{"compound": "TiSe2", "space_group": "#62", "method": "r2SCAN+rVV10", "cell volume per atom [Å³/atom]": 22.3, "observed": "TiSe2 (P-3m1): volume 21.80 Å³/atom (diffraction)"}
{"compound": "Rb2TeO2F4", "space_group": "#87", "method": "GGA-PBEsol", "cell volume per atom [Å³/atom]": 18.4}
{"compound": "Pt4CdCa2Ge3", "space_group": "#115", "method": "HISS", "cell volume per atom [Å³/atom]": 19.3}
{"compound": "Fe2UP2", "space_group": "#129", "method": "GGA-PBEsol", "cell volume per atom [Å³/atom]": 13.2}